We ran PET-MAD-S 1.6+D3(BJ) (machine-learned potential) on gamma-InSe [R3m] and found that its min. optical phonon freq. at Γ (imag. as negative) is 36.40 cm^-1.
When Pb₃TiZr₂O₉ [#65] (at 6 GPa) is calculated with PBEsol (remark: doubtful), the direction-averaged hole mass mh (harmonic mean) is 0.455 mₑ.
When Fe₃Se₄ [#12] is calculated with MACE-MPA-0 (machine-learned potential), the average volume per atom is 16.4 Å^3/atom. Measurements on it find a volume of 17.70 Å³/atom (diffraction).
We ran LDA on cubic Sr₂NiWO₆ [#225] and found that its maximum site-projected spin moment is 1.562 Bohr magnetons. In experiments on Sr2NiWO6 (I4/m), the ordered moment is 1.9 μB (for Ni, give or take 0.2, at 1.5 K, by neutron diffraction, on a powder).
When zinc-blende ZnS [#216] (-0.75% uniaxial strain along [111]) is calculated with GW (G₀W₀@PBE), the calculated band gap is 3.31 eV. Experiment gives unstrained ZnS (zincblende, F-43m) a band gap of 3.54 eV (300 K, direct).
We ran PBEsol on a sheet of CuF2 and found that its conduction band minimum below the vacuum level is 6.83 eV.
We ran PBEsol on B₄As₃Sb [#8] (-3% biaxial strain in the (001) plane) and found that its longest B–X distance (X = first-shell neighbor) is 2.207 angstrom and its out-of-plane strain ε⊥ for the (001) orientation is 1.375 %.
We ran PBEsol on Ta₂NbPS₁₀ [#25] (remark: doubtful: the cell's symmetry or starting geometry may have kept it from a lower structure) and found that its unit-cell edge length a is 4.525 angstrom, its b lattice parameter is 8.611 angstrom, its lattice parameter c is 7.712 angstrom, its crystallographic density Dx is 4.457 g cm⁻³, its average distance from each atom to its closest neighbor is 2.283 angstrom and its minimum distance from Ta to its nearest neighbors is 2.236 angstrom.
We ran TPSS on KMgYN₂ [#115] and found that its electron effective mass m* is 0.32 mₑ.
We ran PBE on Re₂Co₄TlGa [#166] (on the lattice of Mn2Co4TlGa) and found that its electronic DOS in a window of about ±0.2 eV centered on the Fermi energy is 1.154 states/eV per atom, its spin polarization P close to the Fermi level is -4.30 % and its maximum site-projected spin moment is 1.129 Bohr magnetons.
We ran PBE on SnGeSi₁₀ [#8] (-3.6% biaxial strain in the (010) plane, other dimensions held) and found that its average distance from each atom to its closest neighbor is 2.318 angstrom, its minimum distance from Sn to its nearest neighbors is 2.477 angstrom and its longest Sn–X distance (X = first-shell neighbor) is 2.508 angstrom.
We ran PET-OMat-S (machine-learned potential) on Zr₂Nb₂CrC₅ [#166] and found that its polycrystalline shear modulus in the Voigt-Reuss-Hill approximation is 163.8 GPa, its E_VRH is 401.9 GPa, its elastic stiffness c11 is 465.8 GPa, its elastic stiffness c12 is 139.0 GPa, its elastic stiffness c13 is 143.4 GPa and its elastic stiffness c33 is 426.1 GPa.
We ran PBE on NaCl-type SnAs (+3.6% shear strain between [110] and [001]) (remark: doubtful: the k-mesh, or the interpolation on it, may be too coarse) and found that its E(ε) − E(0) is 2.726 meV/atom and its σ_shear is 0.944 GPa.
We ran PBEsol on Ba₂SrTi₃O₉ [#65] (+3% biaxial strain in the (001) plane, other dimensions held) and found that its electron effective mass m* is 0.60 mₑ.
We ran PBEsol on InBNSb [#156] (remark: without LO-TO splitting) and found that its highest phonon wavenumber at q = 0 (without LO–TO splitting) is 855 cm^-1.
We ran PBE on 6H-SiC (started as P63mc (form 2)) (remark: doubtful: it includes the strain energy of another functional's geometry) and found that its structural energy difference relative to the P3m1 form is -540.3 meV/atom.
We ran MACE-MPA-0 (machine-learned potential) on Ce₂Pt₂CdPb [#8] (+3% biaxial strain in the (001) plane) and found that its E(ε) − E(0) is 14.70 meV/atom and its mean in-plane stress σ∥ (positive = tensile) is 2.962 GPa.
When Hf3Zr2O10 [I4/mmm] (-1.5% biaxial strain in the (001) plane) is calculated with MACE-MPA-0 (machine-learned potential), the average volume per atom is 10.8 Å^3/atom.
When cubic KTaO₃ (+0.8% biaxial strain in the (111) plane) is calculated with PBE (remark: without LO-TO splitting), the highest phonon wavenumber at q = 0 (without LO–TO splitting) is 499 cm^-1. In experiments on unstrained KTaO3 (Pm-3m), the highest zone-centre phonon is 546 cm⁻¹ (single crystal, 300 K, hyper-Raman scattering).
We ran HSE06@PBE on LiNbO₂ [#194] (-2% biaxial strain in the (11-20) plane) and found that its calculated minimum vertical band gap is 2.217 eV.
When In2Ga2AlN5 [C2221] (-1% uniaxial strain along [010]) is calculated with PBE, the longest N–X distance (X = first-shell neighbor) is 2.159 angstrom and the average transverse strain is 0.363 %.
When CsKH6SnO6 [R3] (+3% biaxial strain in the (0001) plane, other dimensions held) is calculated with GLLB-SC, the electron effective mass m* is 0.53 mₑ.
When TiGeSiO₆ [#3] (-1% biaxial strain in the (001) plane) is calculated with PBEsol, the average volume per atom is 16.6 Å^3/atom.
We ran PBE on ordered Zn₀.₈₇₅Hg₀.₁₂₅S [#156] and found that its crystallographic density Dx is 4.530 g cm⁻³, its average distance from each atom to its closest neighbor is 2.371 angstrom, its unit-cell edge length a is 7.787 angstrom, its lattice parameter c is 6.385 angstrom and its Hg-site bond length averaged over the 4 nearest neighbours is 2.547 angstrom.